Simulation summary

[HSE06] NiPdRu2SiGe3 in Pm, #6: near-Fermi-level density of states (DOS, window half-width ≈ 0.4 eV) = 0.211 states/eV per atom
[PBEsol] LiNaSO4 in I-4: theoretical E_g (direct) = 5.742 eV
[PET-OMat-S (machine-learned potential)] PdCo5Fe in R3m, #160, uniaxially strained by -2.4% along [11-20], zero transverse strain: energy difference ΔE with respect to the unstrained lattice = 6.673 meV atom⁻¹, σ (uniaxial, tension positive) = -7.749 GPa
[GW (G0W0 from PBE)] delafossite copper scandium oxide in R-3m, #166: theoretical E_g (direct) = 3.488 eV [lab value: optical gap 3.88 eV (3-layer polytype, powder, UV-vis absorption spectra)]
[HSE06] Ga6InSb7 in R3m, #160: theoretical E_g (direct) = 0.432 eV
[LAK] Nb2Pt2GeSi in Pmc21: near-Fermi-level density of states (DOS, window half-width ≈ 0.4 eV) = 0.509 states/eV per atom
[HSE06+D3(BJ)] Sn3V2Te10 in C2/m, #12: total magnetic moment per atom = 0.23 μB/atom
[SevenNet-l3i5 (machine-learned potential)] Pd3SmB in Pm-3m, #221: B_0 = 134 GPa
[PBEsol] Al5Cu2NiCoRu in Amm2, #38, -2.4% axial strain in the [001] direction: maximum first-shell bond length around cobalt = 3.019 Å, average transverse strain = 0.700 %
[PBEsol] Pd4Ti3 in I4/mmm, #139: near-Fermi-level density of states (DOS, window half-width ≈ 0.2 eV) = 0.955 states/eV per atom
[PBEsol] PbGaRh2Y in P4/nmm, #129: theoretical band-gap energy = 0.00 eV
[PBEsol] TiVCSi in P-3m1, -0.8% uniaxial strain along [0001]: atomic volume = 11.7 A^3/atom
[r2SCAN] Cr3GaC2 in P63/mmc: total magnetic moment per atom = 0.81 μB/atom
[LDA] YAuO2 in R-3m, #166 (remark: doubtful): electron effective mass = 0.37 m0
[OFR2] CaBa2Se3 in P-3m1, #164: heat of formation = -2.17 eV per atom
[WC] Zn2SrTe3 in P-3m1, #164: heat of formation = -0.59 eV per atom